DFT results

We ran PW91 on the (100) surface plane of tetragonal ordered Mg0.8Cd0.2S (I-4m2, no. 119) (6.0 Å slab) and found that its electron affinity χ is 3.02 eV.
When monoclinic MoReS4 (Cm, no. 8) is calculated with PBE+D3(BJ), the atomic volume is 17.1 Å3/atom.
We ran LDA on a substitutional As impurity at the O site (As_O) (7-fold site) in tetragonal Cs2RbTaO8 (I-42m, no. 121) (1 out of 16) and found that its a-axis length is 7.326 Å, its lattice parameter c is 7.897 Å, its mean distance between the dopant and the closest atom is 1.835 Å and its atomic volume change ΔΩ/Ω0 is 5.856 %.
We ran HSE06@PBE on the (100) surface plane of tetragonal TlGaSe2 (I4/mcm, no. 140) (11.7 Å slab) and found that its electron affinity χ is 4.81 eV.
We ran r2SCAN+D3(BJ) on a neutral Li vacancy (V_Li) (site 2 of 3) in tetragonal Li6SiWS8 (P-42m, no. 111) (32 atoms per supercell, pure elements as reference) and found that its defect formation enthalpy ΔHf is 2.99 eV.
When orthorhombic Na2SeO4 (Fddd, no. 70) is calculated with r2SCAN+D3(BJ)-ATM, the one-third of the trace of the high-frequency dielectric tensor is 2.391 and the n_avg (long-wavelength limit, mean over directions) is 1.546. When it is measured, the refractive index is 1.534 (powder, at 589 nm, greatest principal value, grain immersion).
We ran SevenNet-0+D3(BJ) (machine-learned potential) on monoclinic Li3PSeS3 (Cm, no. 8) and found that its atomic volume is 19.3 Å3/atom.
We ran GGA-PBEsol on LaAu2 (P6/mmm) and found that its atomic volume is 23.1 Å3/atom.
When the (001) surface plane of monoclinic PtNi2 (P2/m, no. 10) (12.5 Å slab) is calculated with MEAM (force field), the γ_surf is 1.59 J/m².
We ran rev-vdW-DF2 on a 2D sheet of monoclinic SnPtSe4 (C2/m, no. 12) (thickness of 2 layers) and found that its VBM depth below vacuum is 5.55 eV.
When GeSiO4 (P21) is calculated with HSE06@PBE, the calculated maximum bandgap in the neighbourhood of the Fermi energy is 5.875 eV and the calculated highest occupied to lowest unoccupied eigenvalue gap is 5.875 eV.
We ran GGA-PBEsol on orthorhombic La3ThZn2 (Fmm2, no. 42) and found that its DOS within ~0.4 eV of EF is 1.152 states/eV per atom, its polycrystalline shear modulus in the Voigt-Reuss-Hill approximation is 19.99 GPa, its modulus of elasticity (Hill average) is 53.05 GPa, its frequency of the highest optical mode at Γ in the computed cell is 199.8 cm-1, its mixing energy relative to Th2Zn and La2Zn in the I4/mcm structure is 24.82 meV/atom and its νH is 0.327.
We ran PET-OMAD-S (machine-learned potential) on the (11-20) surface plane of WC-type NbN (5.9 Å slab) and found that its γ_surf is 2.80 J/m².
When Zn substituting for Al in wurtzite AlN (P63mc) (5.56% Zn) is calculated with HSE, the calculated maximum bandgap in the neighbourhood of the Fermi energy is 4.404 eV, the calculated highest occupied to lowest unoccupied eigenvalue gap is 0.550 eV, the net spin magnetisation per cell is 1 Bohr magnetons and the largest single-site spin moment (m_max) is 0.346 Bohr magnetons. Experimentally, undoped AlN (adamantine, P63mc) has a band gap of 6.2 eV (300 K).
We ran LDA on a neutral W-on-Si antisite (next to 4 Ge, 4 Mo, 1 Si and 1 W) in WMoGeSi3 (P4mm) (24-atom cell, from the pure elements) and found that its defect formation enthalpy ΔHf is 3.73 eV.
When a sheet of GeSSe (P3m1) (1 layer) is calculated with LDA (remark: doubtful: the gap is so narrow that the bands may be crossed or inverted), the calculated Eg^dir is 0.665 eV.
When the (110) surface of YScN2 (P4/mmm) (7.1 Å film) is calculated with GGA-PBE, the γ_surf is 0.95 J/m².
We ran GGA-PBE on the (001) surface plane of tetragonal Ta2NbC3 (I4/mmm, no. 139) (20.2 Å slab) and found that its average nearest-neighbor distance ⟨dNN⟩ is 2.197 Å, its distance between the top and bottom atomic planes of the slab is 18.08 Å and its minimum distance between any two atoms is 2.081 Å.
We ran HSE06@PBE on the (100) surface of alpha-As2Te3 (C2/m) (7.0 Å film) and found that its electron affinity χ is 4.13 eV.
We ran PBE+D3(BJ) on monoclinic BiSbS3 (Cm, no. 8) and found that its a-axis length is 6.835 Å, its b-axis length is 3.945 Å, its lattice parameter c is 9.381 Å, its D_calc is 5.778 g/cm^3, its average nearest-neighbor distance ⟨dNN⟩ is 2.734 Å and its average distance d_avg from S to the 3 nearest atoms is 2.760 Å.
We ran r2SCAN+D3(BJ) on a sheet of Hf4ZrSe10 (C2/m) (1 layer) and found that its hole eff. mass (directional harmonic avg.) is 0.199 m0.
We ran r²SCAN on the (100) surface plane of tetragonal In2BP2As (I-4m2, no. 119) (7.6 Å slab) (remark: doubtful: it includes the strain energy of another functional's geometry) and found that its γ_surf is 0.45 J/m².
When the (110) surface plane of orthorhombic HfSnS4 (Imma, no. 74) (7.7 Å slab) is calculated with PBE0@PBE, the calculated bandgap energy is 2.50 eV.
When a sheet of Sb3AsN4 is calculated with GGA-PBE, the calculated bandgap energy is 1.68 eV.
When monoclinic ordered SiSe1.5S0.5 (C2, no. 5) is calculated with GGA-PBE, the D_calc is 3.410 g/cm^3, the average nearest-neighbor distance ⟨dNN⟩ is 2.235 Å, the a-axis length is 10.69 Å, the b-axis length is 5.962 Å, the lattice parameter c is 5.848 Å and the angle β between the conventional lattice vectors a and c is 121.8 °.
We ran PET-MAD-S 1.6 (machine-learned potential) on trigonal ordered Ga0.5Al0.5P0.5Sb0.5 (P3m1, no. 156) and found that its atomic volume is 24.8 Å3/atom.
When GaAlNAs (P3m1) is calculated with GGA-PBE, the DOS within ~0.2 eV of EF is 0.142 states/eV per atom.
We ran GGA-PBE on a substitutional In impurity at the Zn site (In_Zn) (site 1 of 2) in trigonal Cd2ZnS3 (P3m1, no. 156) (1 out of 6) and found that its substitution energy is 0.99 eV.
When the (111) surface plane of cubic Au (Im-3m, no. 229) (8.4 Å slab) is calculated with WC (remark: doubtful: it includes the strain energy of another functional's geometry), the γ_surf is 1.17 J/m². Experimentally, Au (Fm-3m) has a mean surface energy of 1.4 J/m² (solid-vapor).
We ran GGA-PBE on the (010) surface plane of orthorhombic TlTaS3 (Pnma, no. 62) (7.1 Å slab) and found that its calculated Eg^dir is 2.052 eV. In experiments on bulk TlTaS3 (chain structure of edge-sharing double octahedra, Pnma), the band gap is 0.78 eV (powder, optical measurement).
When the (001) surface plane of tetragonal LiFeO2 (I41/amd, no. 141) (4.1 Å slab) is calculated with GGA-PBEsol, the total magnetic moment per atom is 1.06 μB per atom.
When the (110) surface plane of cubic AlFe (Pm-3m, no. 221) (8.0 Å slab) is calculated with PET-OMat-S (machine-learned potential), the γ_surf is 1.84 J/m².